{"compound": "α-manganomanganic oxide", "method": "PBE, Reuss's bound, as under hydrostatic pressure", "bulk modulus [GPa]": 111, "measured": "bulk modulus = 132.6 GPa (synchrotron X-ray diffraction to 7.2 GPa)"}
{"compound": "EuPO4", "space_group": "P21/c", "method": "revPBE", "bulk modulus [GPa]": 78, "measured": "bulk modulus = 127 GPa (polycrystal)"}
{"compound": "HfGeO4", "space_group": "I41/a", "method": "vdW-DF3-opt2", "bulk modulus [GPa]": 229, "measured": "bulk modulus = 242 GPa"}
{"compound": "rock-salt rubidium bromide", "space_group": "Fm-3m, cubic", "method": "DFT-HSE06", "bulk modulus [GPa]": 13, "measured": "bulk modulus = 13 GPa (rocksalt, 293 K)"}